| Formula | Symmetry | System | Method | Result | measured |
|---|---|---|---|---|---|
| C₂Cr₃ | Cmcm | - | r²SCAN+rVV10 | crystal density 6.59 g/cc; E_compound − E_competing phases 31 meV per atom; cohesive energy of the solid 5.34 eV atom⁻¹; electronic DOS g(EF) 0.41 per eV per atom | C2Cr3 (orthorhombic, Pnma): density = 6.7 g/cm³ (X-ray density), cohesive energy = 5.67 eV per atom (atomization energy from thermochemical data at 298 K) |
| delafossite CuScO2 | R-3m | - | r²SCAN+rVV10 | calculated band gap 2.44 eV | optical gap = 3.88 eV (3-layer polytype, powder, UV-vis absorption spectra) |
| AuIn31Sb32 | P-43m | - | r²SCAN+rVV10 | ΔEf -0.18 eV atom⁻¹ | - |
| BiF₄Tl | P2₁/m | (110) slab | r²SCAN+rVV10 | surface energy per unit area 0.46 J/m2 | - |
| mcbirneyite (Cu₃O₈V₂) | - | - | r²SCAN+U+rVV10 | largest local moment 0.72 μB; μ_0M_s 0.00 T; min(E_non-FM) − EFM -5 meV per magnetic atom | - |
| Ag₃GaGe₃La₁₂MgS₂₈ | P3 | non-spin-polarized | r²SCANh | average volume per atom 23.1 Å³ per atom | - |
| Al₁₃Cr₄Si₄ | F4̄3m | (110) slab | r²SCAN | electron work function 4.12 eV | - |
| Ga₂MgN₄Si | Pmn2₁ | - | r²SCAN+rVV10 | EST (hole) 0.12 eV; energy of the self-trapped hole level above the valence band maximum 0.69 eV | - |